LaAl₂ (No. 227), cell parameters taken from EuAl₂ by GGA-PBEsol -> calculated band gap 0.00 eV [lab value: unstrained LaAl2 (Fd-3m): band gap 0 eV (a metal, no gap)]
Cs₄LiFeBr₈ (No. 123) by GGA-PBE -> calculated band gap 0.00 eV
SiZrO₄ (No. 119), under biaxial strain of -1.2% in the (001) plane by PBE0@PBE -> calculated band gap 5.89 eV [lab value: unstrained SiZrO4 (I41/amd): band gap 7.1 eV (estimate from synchrotron-excited luminescence spectra)]
HfZrW2Mo2 (Imm2), +2.25% biaxial strain in the (001) plane by GGA-PBEsol -> calculated band gap 0.00 eV
Hf₃SnO₈ (No. 38) by HSE06@PBE -> calculated band gap 4.66 eV
Zr₄GeP₇ (No. 6) by GGA-PBEsol -> calculated band gap 0.00 eV
Ga₅AlN₆ (No. 146), under uniaxial strain of +1% in the [0001] direction by GW (G₀W₀@PBEsol) -> calculated band gap 3.47 eV
LuPtBi (No. 215) by GGA-PBEsol -> calculated band gap 0.00 eV
WS3 (P4/ncc) by HSE -> calculated band gap 1.38 eV
YBO₃ (No. 62), at a pressure of 3 GPa by HSEsol -> calculated band gap 6.54 eV
GeBiSbTe₄ (No. 160) by HSE (remark: doubtful: the step to a band edge, which was taken from another method's bands, may not hold here) -> calculated band gap 0.46 eV [lab value: GeBiSbTe4 (trigonal, R-3m): band gap 0.2 eV]
VPtSe₄ (No. 10), at a pressure of 6 GPa by SCAN -> calculated band gap 0.00 eV
Bi₄S₃Te₃, two-dimensional (2D) nanosheet, biaxial strain ε∥ = +1.6% by PBE+D3(BJ) -> calculated band gap 0.45 eV
LaAlO3 (P3m1) by WC (remark: doubtful: it relaxed to a cell whose proportions differ from the given one's by over 8%) -> calculated band gap 2.39 eV [lab value: LaAlO3 (perovskite, R-3c): band gap 5.6 eV]
ScInTiSiO₇ (No. 1) by DFT-LDA -> calculated band gap 3.43 eV
MnSe (No. 166), under biaxial strain of -2% in the (0001) plane by GGA-PBE -> calculated band gap 0.37 eV [lab value: unstrained MnSe (NaCl type, Fm-3m): band gap 2.5 eV]